CsMgAuSe2 (P2/c); SevenNet-l3i5 (machine-learned potential) (remark: without LO-TO splitting); highest-frequency Γ mode without LO–TO splitting 295 cm-1
LuYLi6P4 (C2/m); DFT-r2SCAN (remark: without LO-TO splitting); highest-frequency Γ mode without LO–TO splitting 498 cm-1
InScLa2O (P4/mmm); DFT-r2SCAN (remark: without LO-TO splitting); highest-frequency Γ mode without LO–TO splitting 354 cm-1
TiVCN (R3m), at 7.5 GPa; DFT-r2SCAN (remark: without LO-TO splitting); highest-frequency Γ mode without LO–TO splitting 738 cm-1
Zn2Ba2PSbF2 (P4mm); DFT-PBEsol (remark: without LO-TO splitting); highest-frequency Γ mode without LO–TO splitting 284 cm-1
HgMg3Se2Te2 (R3m); DFT-PBEsol (remark: without LO-TO splitting); highest-frequency Γ mode without LO–TO splitting 300 cm-1
In3Cu6Nb2Ta (Cmmm); PET-OMAD-S (machine-learned potential) (remark: without LO-TO splitting); highest-frequency Γ mode without LO–TO splitting 209 cm-1
titanium monoxide (TiO) (P-62m); HSE12 (remark: without LO-TO splitting); highest-frequency Γ mode without LO–TO splitting 614 cm-1
ordered SrSe0.25Te0.75 (Cmmm), fixed Ba4SeTe3 cell; SevenNet-l3i5 (machine-learned potential) (remark: without LO-TO splitting); highest-frequency Γ mode without LO–TO splitting 112 cm-1
GaInScY (F-43m); DFT-PBEsol (remark: without LO-TO splitting); highest-frequency Γ mode without LO–TO splitting 181 cm-1
GaAl4N2P3 (I-4m2), -1.6% biaxial strain in the (001) plane; DFT-PBEsol (remark: without LO-TO splitting); highest-frequency Γ mode without LO–TO splitting 592 cm-1
GaKTe2 (I4/mcm); PET-MAD-S 1.6 (machine-learned potential) (remark: without LO-TO splitting); highest-frequency Γ mode without LO–TO splitting 228 cm-1
In2BNP2 (Cm), [001] axis strained uniaxially by -0.75%; DFT-r2SCAN (remark: without LO-TO splitting); highest-frequency Γ mode without LO–TO splitting 927 cm-1
MnPdNi2 (P4/mmm); DFT-HSE06 (remark: doubtful: it relaxed to a cell whose proportions differ from the given one's by over 8%; without LO-TO splitting); highest-frequency Γ mode without LO–TO splitting 253 cm-1
ordered In0.8Ga0.2As (Imm2); PET-OMAD-S+D3(BJ) (machine-learned potential) (remark: without LO-TO splitting); highest-frequency Γ mode without LO–TO splitting 250 cm-1; vs measured: In0.8Ga0.2As (alloy, F-43m): highest zone-centre phonon 250 cm⁻¹ (far-infrared reflectivity)
Au2Ag3 (R-3m), on the lattice of Ni2Ag3; DFT-r2SCAN (remark: without LO-TO splitting); highest-frequency Γ mode without LO–TO splitting 248 cm-1